First-principles data

When Ga4NP2Bi (R3m, #160) is calculated with r²SCAN+SOC, the enthalpy of formation is -0.1 eV per atom.

We ran PET-OMAD-S (machine-learned potential) on SrCaAuSb (F-43m) and found that its enthalpy of formation is -0.9 eV per atom.

When Mg6RhIn2 (P-62m, #189) is calculated with SCAN, the theoretical energy gap is 0.0 eV.

We ran MACE-MPA-0 (machine-learned potential) on 10H-ZnS (ε_biax = -1.5% in the (11-20) plane) and found that its volume is 20 Å³ per atom. In the lab, unstrained ZnS (10-layer polytype, P63mc) shows a volume of 19.76 Å³/atom (diffraction).

We ran optB88-vdW+U on SrCuO6I (P312) (-0.75% uniaxial strain along [1-100]) and found that its magnetic moment per atom is 0.2 μB/atom.

We ran r²SCAN+D4 on MgZn4Se5 (I-4m2, #119) and found that its softest optical mode frequency at q = 0 (negative if unstable) is 48.85 cm⁻¹, its average electronic part of the relative permittivity is 5.885, its directionally averaged long-wavelength refractive index is 2.426 and its Δn (ne − no) is -0.026.

When YAuSe2 (R-3m, #166) is calculated with PET-OMat-S (machine-learned potential), the volume is 31 Å³ per atom.

When MoMn2Si (Fm-3m) is calculated with PBEsol+SOC, the electronic DOS in a window of about ±0.2 eV centered on the Fermi energy is 0.602 states/eV per atom.

We ran rVV10 on YBiO2I2 (P4mm, #99) (ε_biax = +3% in the (001) plane) and found that its energy relative to the unstrained structure is 16.66 meV per atom and its average in-plane normal stress (+ tensile, − compressive) is 3.439 GPa.

We ran HSE on trigonal BaSi2 (P-3m1, #164) (under 2 GPa pressure) and found that its electronic DOS in a window of about ±0.2 eV centered on the Fermi energy is 0.195 states/eV per atom.

When InAsS (P21/m, #11) (under uniaxial strain of +2.4% in the [100] direction) is calculated with HSE, the volume is 23 Å³ per atom.

We ran MACE-MPA-0 (machine-learned potential) on Pb2AlTaO6 (P4/mmm, #123) and found that its volume is 13 Å³ per atom.